DFT results

Crystal & Symmetry & System & Method & Remark & Result & measured \\
\hline
ordered Sn$_{1.5}$Ge$_{1.5}$N$_4$ & R$\bar{3}$m, rhombohedral & - & PBEsol & - & cell length a 6.098 angstrom; length of lattice vector c 15.11 angstrom & - \\
Ga3AlN2P2 & P3m1 & C substituting for N (next to 3 Al and 1 Ga), 1 in 8 & MACE-MPA-0 (machine-learned potential) & - & substitution energy E$_{sub}$ 2.20 eV & - \\
Sr2TiSnO6 & I4/m & neutral O vacancy (4-fold site), 30-atom cell & HSE03 & - & computed maximum gap around the Fermi energy 2.475 eV; computed energy separation between the highest filled and lowest empty states 2.475 eV & - \\
ordered Hf$_{0.5}$Zr$_{0.5}$Cl$_4$ & P2, monoclinic & - & revPBE & doubtful: it includes the strain energy of another functional's geometry & E$_f$ -1.76 eV atom⁻¹ & - \\
ordered Cd$_{0.5}$Zn$_{0.5}$Te(11$\bar{2}$0) & P3m1, trigonal & d$_{slab}$ = 4.4 Å & r²SCAN & - & electron affinity χ 2.98 eV & - \\
L12 Pd$_3$Fe & - & - & r²SCAN & - & N(E) within ~0.2 eV of E$_F$ 0.586 states/eV per atom; spin polarization near E$_F$ -52.73 %; largest local magnetic moment (spin contribution) 3.480 μB & ordered moment 3 μB (for Fe, neutron diffraction) \\
GdYPt$_2$Bi$_2$ & R3m, rhombohedral & Sr$_{\mathrm{Y}}$ defect, 1/4 substitution & PBEsol & doubtful & M$_{tot}$ per cell 28.3 μB; largest local magnetic moment (spin contribution) 6.828 μB & - \\
HfZrTiN$_3$ & P3m1, trigonal & - & optB88-vdW & - & N(E) within ~0.4 eV of E$_F$ 0.348 states/eV per atom & - \\